Computed values

HSE06@PBE gives beta-GaAlO$_{3}$ a calculated minimum direct energy gap of 5.354 eV. Experimentally, GaAlO3 (alloy, R-3c) has a band gap of 6.45 eV (film, XPS energy-loss onset).
PBEsol predicts that Ge$_{2}$SiN$_{4}$ [P2$_{1}$/m] has a shortest N–neighbor distance in the first coordination shell of 1.730 Å and a maximum distance from N to its first-shell neighbors of 1.856 Å.
MACE-MPA-0 (machine-learned potential) predicts that cubic diamond (C) (under uniaxial strain of -3% in the [001] direction) has a softest optical mode frequency at q = 0 (negative if unstable) of 1172 cm⁻¹.
LDA gives AlBNP [P3m1] a formation energy of -0.93 eV per atom.